PBEsol+DMFT run on Al2Co3Ge (space group Cmmm, orthorhombic), on the lattice of Co3Ga2Ge finished: calculated E_gap = 0.00 eV
HSE06 run on Ga3CuIn2O6 (space group C2/m, monoclinic), +1.5% biaxial strain in the (001) plane finished: calculated E_gap = 0.00 eV
HSE12s run on 4H-Ge, +1.2% biaxial strain in the (11-20) plane finished: calculated E_gap = 0.54 eV
LDA run on BaMgSnSe4 (space group P4/nbm) finished: calculated E_gap = 1.57 eV
vdW-DF3-opt2 run on CsCl-type AlRu, +1.5% biaxial strain in the (110) plane, other dimensions held finished: calculated E_gap = 0.00 eV [lab value: unstrained AlRu (Pm-3m): band gap = 0 eV (metallic, no gap)]
r2SCANh run on wolframite-type MgWO4 (space group P2/c) finished: calculated E_gap = 4.70 eV [lab value: band gap = 4.06 eV (wolframite, direct, optical absorption)]
r²SCAN run on ZnMgS2 (space group P3m1, trigonal), at 2 GPa finished: calculated E_gap = 3.18 eV
HSE03+SOC run on LuFrO2 (space group P63/mmc, hexagonal) finished: calculated E_gap = 3.53 eV